Simulation summary

crystal; symmetry; case; measured; method; remark; result
Nb2Ti5N7; C2/m; -; -; PBE; -; "shortest distance from N to its first shell of neighbours 2.101 Å; longest distance from N to its first shell of neighbours 2.202 Å"
HfTiNi2Sn2; Pmn21; +1.5% biaxial strain in the (100) plane; -; PET-MAD-S 1.6 (machine-learned potential); -; "energy relative to the unstrained cell 5.584 meV/atom; mean in-plane stress, positive in tension 3.257 GPa"
TaAlO4; C2/m; -; -; PBEsol; -; "lowest optical phonon at the zone centre (negative if imaginary) 93.67 cm⁻¹; mean electronic relative permittivity 3.931; long-wavelength refractive index (mean over directions) 1.983"
MoSi2C3; P3m1; (0001) biaxial strain, ε = +0.5%; -; PBEsol; -; volume 11.2 Å³ per atom
beta-AlCo; -; -; -; PET-OMat-S (machine-learned potential); without LO-TO splitting; top optical phonon 326 cm⁻¹
Co2CrVO6; C2; -; -; PBE+U; -; "lattice constant a 9.639 Å; lattice constant b 5.109 Å; lattice constant c 8.746 Å; β of the conventional cell 107.9 °"
BiSbSe2Te; -; sheet, both in-plane lattice constants changed by +0.75%; -; rSCAN; -; ionization potential 5.87 eV
spinel Cr2CaO4; -; FM; Cr2CaO4 (Pnma): ordered moment 2.88 μB (for Cr, 1.5 K, neutron powder diffraction); r2SCAN; -; largest spin moment on one atom 2.908 μB